Simulation summary

Compound  Space group  Functional  Remark  Result  experiment
famatinite-type Cu3SbSe4  -  rev-vdW-DF2  -  bulk modulus B 62 GPa  -
rock salt EuSe  Fm-3m  r²SCANh  -  elastic stiffness c33 114 GPa; elastic stiffness c44 24.1 GPa; elastic stiffness c66 24.1 GPa  C44 22.8 GPa (NaCl type, single crystal)
spinel-type K2Hg(CN)4  -  revPBE  -  calculated E_g 6.0 eV  -
mullite-type Bi2Fe4O9  -  optB88-vdW  -  spin moment per Fe atom 3.51 Bohr magnetons; spin moment per O atom 0.18 Bohr magnetons  ordered moment 3.52 μB (single crystal, for Fe, 15 K, single-crystal neutron diffraction)
CsSbSe2  P21/c  DFT-PBEsol  -  atomic volume 35 Å^3/atom  volume 35.65 Å³/atom (diffraction)
CrB-type ScSi  -  DFT (LDA)  -  ΔE_f -0.9 eV/atom  -
ilmenite FeTiO3  R-3  DFT-PBEsol  -  spin moment per Fe atom 3.33 Bohr magnetons  ordered moment 4 μB (ilmenite, for Fe)
La2O2Te  I4/mmm  HSEsol  -  ΔE_f -3.2 eV/atom  -
Cr  Im-3m  rVV10  -  rigidity modulus μ of the isotropic aggregate 130 GPa; orientation-averaged Young's modulus 323 GPa; isotropic Poisson ratio ν 0.247; elastic stiffness c11 457 GPa; elastic stiffness c12 91.0 GPa; elastic stiffness c13 91.0 GPa  shear modulus 114.72 GPa (298 K, quasi-isotropic), Young's modulus 279 GPa (293 K), Poisson's ratio 0.209 (polycrystal), C11 339.8 GPa (bcc, 298 K), C12 67.8 GPa (bcc, single crystal, 298 K)
spinel FeV2O4  -  vdW-DF3-opt2  -  bulk modulus B 190 GPa  -
hexagonal Mn5Si3  P63/mcm  r²SCAN+rVV10  -  cohesive energy per atom 4.37 eV/atom  -
CsCl-type TlI  -  PBE0  too near zero to be told from an imaginary frequency; without LO-TO splitting  highest Γ-point phonon frequency 20 cm^-1  zone-centre TO phonon 53 cm⁻¹ (CsCl type, infrared absorption)